| compound | symmetry | system | theory | remark | result | measured |
|---|---|---|---|---|---|---|
| hexagonal GaBN2 | P-6m2, hexagonal | - | HSE06 hybrid DFT | - | calculated direct band gap 3.103 eV | - |
| orthorhombic PtNiGeSi | Pmn21, orthorhombic | +0.75% equibiaxial strain in (100) | DFT (PBEsol) | - | mean atomic volume 14 Å^3/atom | - |
| hexagonal niobium phosphide | P63/mmc, hexagonal | - | DFT-LDA | - | mean atomic volume 15 Å^3/atom | - |
| tetragonal Pb2TiTaO6 | P4/mmm, tetragonal | uniaxially strained by +0.5% along [100] | DFT (PBEsol) | - | length of lattice vector c 7.976 angstrom; volumetric mass density 9.634 g/cm³; nearest-neighbor distance averaged over all atoms 2.134 angstrom; minimum first-shell distance around Pb 2.690 angstrom; longest center-to-vertex distance in the Pb coordination polyhedron 2.962 angstrom; ⟨ε⊥⟩ -0.125 % | - |
| NbMoS3Se | - | free-standing 2D crystal, ε_biax = -1% in plane | PW91 | - | mean density of states in a window of roughly ±0.2 eV centred on EF 0.623 states/eV per atom | - |
| tetragonal SrTiO3 | I4/mcm | - | DFT-LDA | - | mean atomic volume 11 Å^3/atom | volume = 11.84 Å³/atom (diffraction) |
| orthorhombic GeSi3O8 | Immm, orthorhombic | uniaxially strained by -1.5% along [010] | DFT (PBEsol) | - | applied uniaxial stress (σ > 0 for tension) -8.416 GPa | - |
| In4Te2SeS | P3m1 | - | DFT-LDA | - | mean atomic volume 30 Å^3/atom | - |
| monoclinic SnGe2Si3N8 | Pm, monoclinic | (010) in-plane biaxial strain of +2.4%, no out-of-plane cell relaxation | r2SCAN meta-GGA | without LO-TO splitting | ω_max(Γ) 1008 cm⁻¹ | - |
| trigonal Al3PAsSb | P3m1, trigonal | - | DFT-LDA | - | electron band mass 0.33 mₑ | - |
| tetragonal HfZrGe2O8 | I-4, tetragonal | (100) in-plane biaxial strain of +3%, no out-of-plane cell relaxation | HSE06@PBE | - | calculated band-gap energy 5.4 eV | - |
| monoclinic TiSn3S4Se4 | C2/m, monoclinic | - | DFT (PBEsol) | - | mean atomic volume 24 Å^3/atom | - |
| rhombohedral Ge3Sn3N8 | R-3m, rhombohedral | +1% equibiaxial strain in (11-20) | SevenNet-l3i5 (machine-learned potential) | - | E_strain 2.797 meV per atom; mean in-plane stress σ∥ (positive = tensile) 3.657 GPa | - |
| orthorhombic NbHf3O8 | C222, orthorhombic | uniaxially strained by +2.4% along [100] | DFT (PBEsol) | - | cell parameter a 5.763 angstrom; lattice constant b 10.23 angstrom; length of lattice vector c 5.535 angstrom; volumetric mass density 7.698 g/cm³; nearest-neighbor distance averaged over all atoms 2.044 angstrom; minimum first-shell distance around Hf 2.050 angstrom | - |
| tetragonal NbBi | I41md, tetragonal | - | LAK | - | heat of formation 0.4 eV atom⁻¹ | - |
| tetragonal MgAu2SnS4 | I-4, tetragonal | - | DFT (PBE) | - | mean atomic volume 24 Å^3/atom | - |
| monoclinic EuScMn4P4 | P2/m, monoclinic | uniaxially strained by +0.8% along [010] | DFT (PBEsol) | - | maximum site-projected spin moment 6.352 μB; E_strain 0.316 meV per atom; applied uniaxial stress (σ > 0 for tension) 1.025 GPa | - |
| orthorhombic lead titanate | Amm2, orthorhombic | -0.75% equibiaxial strain in (001) | DFT (PBE) | - | longest center-to-vertex distance in the Pb coordination polyhedron 2.607 angstrom; lattice strain perpendicular to the (001) planes 0.554 % | - |
| cubic SnSiS4 | F-43m, cubic | - | revPBE | - | mean atomic volume 55 Å^3/atom | - |
| monoclinic Ga4Al3N4As3 | Cm, monoclinic | - | MACE-MPA-0 (machine-learned potential) | doubtful: it relaxed to a cell whose proportions differ from the given one's by over 8% | heat of formation -0.5 eV atom⁻¹ | - |
| HgBe3S2Se2 | Pmm2 | - | r2SCAN meta-GGA | - | electron band mass 0.30 mₑ | - |
| tetragonal YSc2InN4 | I-4m2, tetragonal | - | DFT (PBEsol) | doubtful | mean electronic dielectric constant ε∞ 10.60; n∞ (orientational average) 3.255 | - |
| orthorhombic Pb2HfTiO6 | Pmm2, orthorhombic | - | DFT-LDA | doubtful | electron band mass 1.16 mₑ | - |
| hexagonal Hf3Ru2 | P63/m, hexagonal | - | RPBE | doubtful: it includes the strain energy of another functional's geometry | heat of formation -0.2 eV atom⁻¹ | - |